Computed values

| Formula | Symmetry | System | Method | Remark | Result | measured |
|---|---|---|---|---|---|---|
| In6SbAs5 | P3m1 | - | PET-MAD-S 1.6+D3(BJ) (machine-learned potential) | - | cell volume per atom 29.0 A^3/atom | - |
| rock-salt HgS | Fm-3m | - | PBEsol | doubtful | cell volume per atom 20.4 A^3/atom | HgS (F-43m): volume 25.05 Å³/atom (diffraction) |
| CsNbO3 | Amm2 | - | PBE | - | theoretical electronic band gap 3.79 eV | - |
| SiGe5N8 | Pm | biaxially strained by +1.5% in the (010) plane | HSE06@PBE | - | theoretical electronic band gap 3.65 eV | - |
| titanium orthosilicate | F-43m | - | LDA | without LO-TO splitting | ω_max(Γ) 1093 cm⁻¹ | - |
| SnNiBr4 | - | sheet | vdW-DF-cx | - | theoretical electronic band gap 0.42 eV | - |
| Cd3S2Se | P-3m1 | +0.5% biaxial strain in the (10-10) plane | r2SCAN | - | theoretical electronic band gap 0.21 eV | - |
| MoSiC2 | P63mc | - | MACE-MPA-0 (machine-learned potential) | without LO-TO splitting | ω_max(Γ) 659 cm⁻¹ | - |
| hafnium silicon selenide | P4/nmm | biaxially strained by +1% in the (001) plane | PBEsol | doubtful | energy difference ΔE with respect to the unstrained lattice 1.941 meV per atom | - |
| NaCl-type scandium monoselenide | - | uniaxially strained by +2.4% along [111], zero transverse strain | PBE | without LO-TO splitting | ω_max(Γ) 217 cm⁻¹ | - |
| Si5GeP8 | Cc | - | PET-MAD-S 1.6 (machine-learned potential) | - | Hill shear modulus 36.23 GPa; Young's modulus (Voigt–Reuss–Hill average) 91.19 GPa; VRH Poisson's ratio 0.259; polycrystalline longitudinal sound velocity 6.522 km s⁻¹; isotropic aggregate VS 3.722 km s⁻¹; Debye characteristic temperature from elastic data 447.1 K | - |
| W2SeTe3 | P3m1 | - | LAK | - | theoretical direct band gap 1.050 eV | - |
| TiWCoAl3 | Amm2 | - | PBEsol | - | theoretical density 7.280 g/cc; ⟨dNN⟩ 2.648 Å; length of lattice vector a 3.885 Å; unit cell dimension b 3.724 Å; c 11.71 Å; average of the 12 shortest interatomic distances from the W site 2.720 Å | - |
| GeSiO4 | Cmmm | +1.2% axial strain in the [100] direction | PBE | without LO-TO splitting | ω_max(Γ) 837 cm⁻¹ | - |
| ZrRuSiN | R3m | - | WC | - | cell volume per atom 14.1 A^3/atom | - |
| WCu | P4/nmm | - | PBEsol | without LO-TO splitting | ω_max(Γ) 225 cm⁻¹ | - |
| Pb2HfTiO6 | R3m | - | r2SCAN | - | me* 1.23 m_0 | - |
| zirconium diselenide | P42/nmc | - | vdW-DF-cx | - | cell volume per atom 23.9 A^3/atom | - |
| MgPbS2 | Pmmn | - | PBE+D3(BJ) | doubtful: it includes the strain energy of another functional's geometry | ΔHf -1.06 eV atom⁻¹ | - |
| YIn2AlN4 | Pmm2 | - | PBE | - | length of lattice vector a 3.267 Å; unit cell dimension b 4.684 Å; c 6.538 Å; theoretical density 6.663 g/cc; ⟨dNN⟩ 2.239 Å | - |
| GaAlN2 | Pmc21 | -1% axial strain in the [010] direction | PBEsol | - | static εr 9.4 | - |
| Li2HfWO6 | C2 | uniaxially strained by +1.6% along [001], zero transverse strain | PBE | - | energy difference ΔE with respect to the unstrained lattice 0.727 meV per atom; stress along the uniaxial loading direction (positive for tension) 1.564 GPa | - |
| MgPb | P4/mmm | - | PBE | - | density of states N(E) averaged over approximately EF ± 0.2 eV 0.449 states/eV per atom; average Fermi velocity 11.99 10⁵ m/s | - |
| InGa4P5 | I-4 | at the lattice parameters of InGa4As5 | PBE | - | me* 0.05 m_0 | - |